Computed values

| formula | symmetry | system | method | remark | result | measured |
|---|---|---|---|---|---|---|
| MnWO4 | P2/c | - | revPBE | - | m_spin(Mn) 4.04 Bohr magnetons | ordered moment 4.5 μB (wolframite, monoclinic P2/c, for Mn, 9 K, neutron diffraction) |
| Cr | Im-3m, No. 229 | - | HSE | - | m_spin(Cr) 3.24 Bohr magnetons | ordered moment 0.4 μB (bcc, for Cr, approximate) |
| Tl2BiP2S7 | C2/c, No. 15 | geometry from r2SCAN plus rVV10 nonlocal correlation | an optimally tuned hybrid with spin-orbit coupling | - | calculated VBM–CBM gap 2.55 eV | - |
| layered perovskite Sr2RuO4 | I4/mmm | - | LAK | - | sound velocity, longitudinal 6.51 km s⁻¹; transverse sound velocity 3.63 km s⁻¹; θ_Debye 494 K | Debye temperature 417 K (polycrystal, calorimetric, low-temperature limit, fit 4-12 K, relaxation calorimetry) |
| Sr-åkermanite (Sr2MgSi2O7) | P-421m | - | r2SCAN0 | - | calculated VBM–CBM gap 7.49 eV | optical gap 7.0 eV (roughly, between 10 K and room temperature, from the excitation spectra of Eu²⁺) |
| EuIn2As2 | P6_3/mmc, No. 194 | - | revPBE+D3 | - | unit cell dimension a 4.205 Å; length of lattice vector c 17.629 Å | a = 4.207, c = 17.889 Å (90 K, diffraction) |
| roaldite (Fe4N) | - | - | BEEF-vdW | - | formation energy -0.01 eV/atom | formation enthalpy -10.7 kJ/mol, or -0.0222 eV/atom (298 K) |
| K2Mn(SO4)2·2H2O | P-1 | - | r2SCAN+rVV10 | - | calculated smallest direct gap 3.99 eV | - |
| clinopyroxene LiCrGe2O6 | P2_1/c, No. 14 | - | r2SCAN+U | - | formation energy -2.11 eV/atom | - |
| hexagonal CrH | P63/mmc | - | r2SCAN+rVV10 | in its own antiferromagnetic order | total magnetic moment per atom 0.00 μ_B/atom | - |
| rhombohedral TiF3 | - | - | revPBE+D3 | - | formation energy -3.14 eV/atom | formation enthalpy -343.1 kcal/mol (298 K) |
| zircon-type LuPO4 | - | - | revPBE | - | orientation-averaged shear modulus G 62.9 GPa; polycrystalline Young's modulus E 162 GPa; aggregate Poisson's ratio 0.288; elastic stiffness constant C11 223 GPa; elastic stiffness constant C12 24.9 GPa; elastic stiffness constant C13 90.7 GPa | shear modulus 73.3 GPa (Hill average of elastic constants measured by Brillouin scattering), Young's modulus 192.1 GPa (Hill average of elastic constants measured by Brillouin scattering), Poisson's ratio 0.31 (Hill average of elastic constants measured by Brillouin scattering), C11 320 GPa (Brillouin scattering), C12 36 GPa (Brillouin scattering), C13 115 GPa (Brillouin scattering) |
| MgCu2-type ScAl2 | - | - | DFT-LDA | - | formation energy -0.51 eV/atom | formation enthalpy -0.4892 eV/atom (reaction calorimetry) |
| CsCuZrS3 | Cmcm, No. 63 | - | r²SCAN | - | formation energy -1.51 eV/atom | - |
| TiOCl | Pmmn | - | PBE+D3 | - | mean atomic volume 16.0 Å³ per atom | volume 17.06 Å³/atom (diffraction) |
| YAB (YAl3(BO3)4) | R32 | - | revTPSS, Reuss's bound, as under hydrostatic pressure | - | bulk modulus B0 185 GPa | - |
| gamma-CuI | F-43m | - | rVV10 | without LO-TO splitting | highest optical phonon frequency at Γ 124 cm⁻¹ | highest zone-centre phonon 133 cm⁻¹ (single crystal, 80 K, Raman) |
| Ir2S3 | Pbcn, No. 60 | - | r²SCAN | - | atomisation energy per atom 5.11 eV/atom | cohesive energy 5.06 eV per atom |
| KH3Se2O6 | Pbcn, No. 60 | - | BEEF-vdW | - | formation energy -1.01 eV/atom | formation enthalpy -1329.1 kJ/mol (polycrystal, 298.15 K, solution calorimetry) |
| brownmillerite-type Ca2Fe2O5 | - | - | PBE+U | - | mean atomic volume 12.8 Å³ per atom | volume 12.40 Å³/atom (diffraction) |
| marcasite-type OsP2 | Pnnm | on the r2SCAN structure | HISS | - | calculated VBM–CBM gap 1.70 eV | optical gap 1.2 eV (ceramic, 298 K, diffuse reflectance) |
| Ca2MgSi2O7 | P-421m | - | PBE0 | - | unit cell dimension a 7.833 Å; length of lattice vector c 5.002 Å | a = 7.843, c = 5.01 Å (melilite, 298 K, X-ray diffraction) |
| Co2Al5 | P6_3/mmc, No. 194 | - | DFT-LDA | - | mean atomic volume 13.1 Å³ per atom | volume 13.67 Å³/atom (diffraction) |
| cubic TiH2 | - | - | BLYP | - | total magnetic moment per atom 0.00 μ_B/atom | - |